anti-Th3P4-type Nd4Sb3: calculated and measured properties

### Volume
| source | value | notes |
|---|---|---|
| lab | 29.38 Å³/atom | diffraction |
| lab | 29.72 Å³/atom | diffraction |
| r2SCAN+rVV10 | 30.24 Å³/atom | calculated |